First-principles data

crystal; symmetry; system; method; remark; result; experiment
MgPdTe4; P21/c; -1% biaxial strain in the (010) plane; PBEsol; -; computed energy band gap 0.0 eV; -
MgCdHgS3; P3m1; -; LDA; -; electron band mass 0.10 m_e; -
Nb2CN; P3m1; (0001) in-plane biaxial strain of -1.5%; PET-OMAD-S (machine-learned potential); doubtful: it relaxed to a cell whose proportions differ from the given one's by over 8%; average in-plane stress (tensile positive) -3.558 GPa; -
SnSSe; -; isolated sheet, +2.4% in-plane biaxial strain; rev-vdW-DF2; -; minimum optical phonon frequency ω_min at the Γ point (imaginary modes negative) 124.2 cm⁻¹; -
Ag5Cl4Br; C2/m; -; vdW-DF-cx; doubtful; harmonic average of the effective mass of holes over crystal directions 0.628 m_e; -
3R-GaSe; -; (0001)-plane biaxial strain: +2.4%, cell clamped out of plane; LDA; -; computed energy band gap 0.3 eV; unstrained GaSe (R3m): band gap 2.0 eV
CoFe; R-3m; -; PBEsol; -; V/N 11 A^3/atom; CoFe (Pm-3m): volume 11.66 Å³/atom (diffraction)
ZrTi4V2N7; R3m; -; SevenNet-l3i5 (machine-learned potential); -; V/N 10 A^3/atom; -
B4 MgS; -; input structure: wurtzite (B4); PBEsol; -; V/N 23 A^3/atom; MgS (Fm-3m): volume 17.61 Å³/atom (diffraction)
GeSb2S4; -; isolated sheet, in the GeSb2Se4 lattice; LDA; doubtful; D(E) averaged from about 0.2 eV below to about 0.2 eV above E_F 0.139 states/eV per atom; -
HfTi2NbSi4; Pmmm; (001) in-plane biaxial strain of -1.2%; MACE-MPA-0 (machine-learned potential); -; "energy difference ΔE with respect to the unstrained lattice 1.463 meV/atom; average in-plane stress (tensile positive) -1.276 GPa"; -
defect chalcopyrite CdIn2Te4; I-4; -; PBE; -; V/N 37 A^3/atom; volume 34.10 Å³/atom (diffraction)
Cd4Mn2S3Se3; P3m1; -; PBEsol; -; maximum local spin moment 4.203 Bohr magnetons; -
TaNbC2; R-3m; -; PBE; -; V/N 11 A^3/atom; -
GeSc2Se4; -; isolated sheet, +0.75% in-plane biaxial strain; rev-vdW-DF2; doubtful: the gap is so narrow that the bands may be crossed or inverted; computed energy band gap 0.1 eV; -
SiO2; P6322; -; PBE; -; computed energy band gap 5.5 eV; SiO2 (phase not stated): band gap 8.8 eV
TiCo2Ni; P4/mmm; +0.8% biaxial strain in the (100) plane; r2SCAN; doubtful; "D(E) averaged from about 0.2 eV below to about 0.2 eV above E_F 0.584 states/eV per atom; mean magnitude of the group velocity on the Fermi surface 2.976 10⁵ m/s; spin polarization P close to the Fermi level -86.50 %; maximum local spin moment 1.270 Bohr magnetons"; -
ZnAl; R-3m; -; PBE; without LO-TO splitting; highest-frequency Γ mode without LO–TO splitting 242 cm⁻¹; -
Al2Ga6Te3Se3S2; Pm; 6 GPa; PBE+D3(BJ); -; electron band mass 0.48 m_e; -
PbIn2ZrO6; R32; -; LDA; -; harmonic average of the effective mass of holes over crystal directions 1.958 m_e; -
Cu; Cmcm; -; PBE; -; V/N 13 A^3/atom; Cu (Fm-3m): volume 11.50 Å³/atom (diffraction)
PtAl7; Cmmm; -; EAM (force field); -; V/N 16 A^3/atom; -
AlBNSb; Cm; -; rev-vdW-DF2; -; formation energy -0.2 eV per atom; -
ZrSnS2Se2; -; isolated sheet, +2% uniaxial strain along the shortest lattice vector; HSE03; doubtful; electron affinity χ 6.2 eV; -